{"compound": "LiTiRhSn", "space_group": "F-43m, cubic", "method": "PBEsol", "minimum optical phonon frequency ω_min at the Γ point (imaginary modes negative) [1/cm]": 189.6, "average ε_∞": 20.87, "mean κ_lat (T = 300 K) [W/(m K)]": 13.31, "lattice thermal conductivity (κ_xx + κ_yy + κ_zz)/3 at 300 K with one isotope per element [W/(m K)]": 13.90, "n_∞ (orientational average)": 4.569, "Δn (n_e − n_o)": 0.000}
{"compound": "Mg4NiRh", "space_group": "Cmmm", "method": "PET-OMat-S (machine-learned potential)", "K_0 [GPa]": 62}
{"compound": "CaMg3Ta2N6", "space_group": "P1", "method": "PET-OMat-S (machine-learned potential)", "VRH shear modulus G [GPa]": 47.61, "aggregate Young's modulus Y (VRH) [GPa]": 125.2, "Poisson's ratio (Voigt–Reuss–Hill average)": 0.315, "isotropic aggregate V_P [km/s]": 5.708, "v_t (polycrystal) [km/s]": 2.969, "Debye temperature from elastic wave velocities [K]": 407.3}
{"compound": "ZrTiTe₄", "space_group": "P2/m, monoclinic", "system": "at a pressure of 1.5 GPa", "method": "optB88-vdW", "near-Fermi-level density of states (DOS, window half-width ≈ 0.2 eV) [states/eV per atom]": 0.380}
{"compound": "dititanium nitride", "space_group": "P-31m, trigonal", "method": "PBEsol", "K_0 [GPa]": 215}
{"compound": "hexagonal cadmium telluride", "method": "B1WC", "remark": "without LO-TO splitting", "highest Γ-point phonon frequency [1/cm]": 150, "measured": "CdTe (F-43m): highest zone-centre phonon 141 cm⁻¹ (Raman scattering)"}
{"compound": "MgVO₃", "space_group": "Cmcm, orthorhombic", "method": "PET-OMat-S (machine-learned potential)", "average volume per atom [A^3/atom]": 15, "measured": "MgVO3 (Cmmm): volume 13.88 Å³/atom (diffraction)"}
{"compound": "r-boron monosulfide", "space_group": "R-3m, rhombohedral", "method": "RPA@r2SCAN", "relative energy vs. the R3m polymorph [meV/atom]": -7.05}
{"compound": "AgNCO", "space_group": "Cmcm", "method": "rVV10", "ΔH_f [eV/atom]": 0.3}
{"compound": "Ni2CuAl3", "space_group": "P-3m1", "method": "r2SCAN", "ΔH_f [eV/atom]": -0.5}
{"compound": "Hg₃SSe₂", "space_group": "P3m1, trigonal", "system": "at a pressure of 2 GPa", "method": "HISS", "calculated band gap [eV]": 0.4}
{"compound": "B2PAs", "space_group": "Pmc21", "system": "+1.2% biaxial strain in the (001) plane", "method": "GFN1-xTB (tight binding)", "minimum optical phonon frequency ω_min at the Γ point (imaginary modes negative) [1/cm]": 129.1}
{"compound": "Y₂AgCu₃", "space_group": "P4mm, tetragonal", "method": "PBEsol", "elastic modulus C33 [GPa]": 136.4, "elastic modulus C44 [GPa]": 23.66, "ħω_p (directional average) [eV]": 4.363, "in-plane Drude plasma frequency [eV]": 4.758, "intraband plasma frequency ω_p (E ∥ c) [eV]": 3.437, "orientationally averaged ρλ figure of merit [10⁻¹⁶ Ω m²]": 15.18}
{"compound": "B19 TiAu", "space_group": "Pmma, orthorhombic", "system": "under biaxial strain of -3% in the (100) plane, other dimensions fixed", "method": "r2SCAN", "remark": "without LO-TO splitting", "highest Γ-point phonon frequency [1/cm]": 244}
{"compound": "Ni₃In", "space_group": "Pm-3m, cubic", "system": "under uniaxial strain of -2.4% in the [001] direction", "method": "MACE-MPA-0 (machine-learned potential)", "elastic strain energy [meV/atom]": 2.791, "applied uniaxial stress (σ > 0 for tension) [GPa]": -2.705}
{"compound": "Cu2ZnSnSe2Te2", "space_group": "Fmm2", "method": "PBEsol+D3(BJ)", "remark": "doubtful: it includes the strain energy of another functional's geometry", "ΔH_f [eV/atom]": -0.2}
{"compound": "MoCo₂B₄", "space_group": "Immm, orthorhombic", "method": "r2SCAN", "ΔH_f [eV/atom]": -0.4}
{"compound": "silver(II) fluoride", "space_group": "P2₁/c, monoclinic", "system": "(001) biaxial strain, ε = -0.5%", "method": "PET-OMat-S (machine-learned potential)", "minimum optical phonon frequency ω_min at the Γ point (imaginary modes negative) [1/cm]": 59.05}
{"compound": "Bi₃GaSe₆", "space_group": "R3m, rhombohedral", "method": "HSE06+D3(BJ)", "ΔH_f [eV/atom]": -0.4}
{"compound": "GaAl₂PBi₂", "space_group": "Imm2, orthorhombic", "method": "HSE06", "calculated band gap [eV]": 0.2}
{"compound": "ZnTiO3", "space_group": "P-1", "method": "PBEsol", "minimum optical phonon frequency ω_min at the Γ point (imaginary modes negative) [1/cm]": 89.67, "average ε_∞": 4.030, "n_∞ (orientational average)": 2.008}
{"compound": "KCuH₂", "space_group": "I-42d, tetragonal", "method": "rev-vdW-DF2", "average volume per atom [A^3/atom]": 14}
{"compound": "VRh₃", "space_group": "P6₃/mmc, hexagonal", "method": "PBEsol", "ΔH_f [eV/atom]": -0.4}
{"compound": "AgCuSn₄", "space_group": "P4/mmm, tetragonal", "method": "r2SCAN+D3(BJ)", "average volume per atom [A^3/atom]": 23}